{"formula": "Li7Nb", "sg": "Fm-3m", "xc": "PBEsol", "remark": "doubtful: a missing or small moment may come from starting with too little spin, or none", "electronic DOS in a window of about ±0.2 eV centered on the Fermi energy [states/eV per atom]": 1.575}
{"formula": "In2AlGa3Zn2", "sg": "Immm", "xc": "HSE06", "calculated electronic band gap [eV]": 0.00}
{"formula": "NiPtCu12", "sg": "P-1", "xc": "PBEsol", "heat of formation [eV per atom]": -0.03}
{"formula": "C6H6Se6", "sg": "P21/c", "case": "on the lattice of C6H6S6", "xc": "r²SCANh", "calculated smallest direct gap [eV]": 2.498}
{"formula": "ZrSnBr6", "sg": "C2/m", "xc": "vdW-DF", "wavenumber of the lowest-lying optical phonon at the Brillouin zone centre (negative if imaginary) [cm⁻¹]": 14.11}
{"formula": "Ga2Te5", "sg": "I4/m", "case": "+3% uniaxial strain along [100], other dimensions held", "xc": "HSE06", "average nearest-neighbor distance ⟨dNN⟩ [angstrom]": 2.700, "minimum distance from Te to its nearest neighbors [angstrom]": 2.647, "first-shell Te bond distance (max.) [angstrom]": 3.034}
{"formula": "ZrHf3O8", "sg": "Amm2", "case": "+1% biaxial strain in the (001) plane", "xc": "r2SCAN", "remark": "without LO-TO splitting", "maximum zone-center phonon frequency (no LO-TO splitting) [cm⁻¹]": 677}
{"formula": "Al2Ni4Ir2C", "sg": "P4/mmm", "xc": "MACE-MPA-0 (machine-learned potential)", "c44 [GPa]": 93.63, "ν (Hill average)": 0.332, "longitudinal sound speed in the polycrystalline material [km/s]": 5.498, "transverse sound velocity vt of the polycrystalline aggregate [km/s]": 2.761, "Debye temperature (elastic) [K]": 404.7}
{"formula": "PbTe", "sg": "Cmcm", "xc": "PBEsol", "compression modulus [GPa]": 43, "expt.": "PbTe (rock salt, Fm-3m): bulk modulus = 45.6 GPa (0 K, ultrasonic wave velocity in single crystal)"}
{"formula": "GaAlAu4Y6", "sg": "Pmmm", "xc": "r2SCAN", "D_calc [g/cm3]": 8.491, "average nearest-neighbor distance ⟨dNN⟩ [angstrom]": 3.069}
{"formula": "ZrAg2MgSe4", "sg": "I-4", "case": "+3.6% biaxial strain in the (001) plane", "xc": "M06-SX", "calculated smallest direct gap [eV]": 3.370, "hole conductivity effective mass (directional harmonic mean) [m₀]": 1.036}
{"formula": "FeS", "sg": "P-6m2", "xc": "PBEsol", "remark": "not the ground state", "longitudinal sound speed in the polycrystalline material [km/s]": 5.499, "transverse sound velocity vt of the polycrystalline aggregate [km/s]": 3.009, "Debye temperature (elastic) [K]": 427.9, "expt.": "FeS (P4/nmm): Debye temperature = 253.7 K (single crystal, calorimetric, T^3 term of heat capacity)"}